{"compound": "tetragonal BaWO4", "method": "DFT-PBEsol", "volume per atom [Å³ per atom]": 16}
{"compound": "Ag5Au2", "space_group": "#12", "system": "(100)-plane biaxial strain: +2%", "method": "DFT-PBEsol", "volume per atom [Å³ per atom]": 17}
{"compound": "CaVCrB6", "space_group": "#44", "method": "DFT-HSE06", "volume per atom [Å³ per atom]": 9}
{"compound": "Zn3Hg5Se4Te4", "space_group": "#8", "method": "PET-OMat-S (machine-learned potential)", "volume per atom [Å³ per atom]": 31}
{"compound": "Li2CdSiSe2Te2", "space_group": "#42", "method": "DFT-PBEsol", "volume per atom [Å³ per atom]": 26}
{"compound": "Ti2Si", "space_group": "#140", "method": "MS-B86bl", "volume per atom [Å³ per atom]": 16}
{"compound": "Pd10CdGaAs2", "space_group": "Pmmm", "method": "PET-OMAD-S (machine-learned potential)", "volume per atom [Å³ per atom]": 15}
{"compound": "β-InSe", "space_group": "P63/mmc", "method": "r2SCAN+D3(BJ)", "volume per atom [Å³ per atom]": 30}
{"compound": "Pb3Si3N8", "space_group": "#174", "system": "(0001)-plane biaxial strain: -0.8%", "method": "DFT-PBEsol", "volume per atom [Å³ per atom]": 14}
{"compound": "CuTaF6", "space_group": "#132", "method": "DFT-HSE06", "volume per atom [Å³ per atom]": 14}
{"compound": "Mg3WPd12", "space_group": "#123", "system": "under an applied pressure of 3 GPa", "method": "EAM (force field)", "volume per atom [Å³ per atom]": 16}
{"compound": "C6H8N2O2", "space_group": "#14", "system": "under an applied pressure of 6 GPa", "method": "BEEF-vdW", "volume per atom [Å³ per atom]": 7, "experimental value": "C6H8N2O2 (P21/c) at ambient pressure: volume 9.31 Å³/atom (293 K, diffraction)"}
{"compound": "LiIr2AuO6", "space_group": "#146", "method": "mBEEF", "volume per atom [Å³ per atom]": 11}
{"compound": "Ta2Si", "space_group": "I4/mcm", "system": "-0.8% uniaxial strain along [100]", "method": "DFT-PBEsol", "volume per atom [Å³ per atom]": 16}
{"compound": "LaTaO4", "space_group": "#88", "system": "under an applied pressure of 20 GPa", "method": "MACE-MPA-0 (machine-learned potential)", "volume per atom [Å³ per atom]": 13, "experimental value": "LaTaO4 (Cmc21) at ambient pressure: volume 13.63 Å³/atom (diffraction)"}
{"compound": "Pb3Sn2Se5", "space_group": "#139", "method": "MS2", "volume per atom [Å³ per atom]": 28}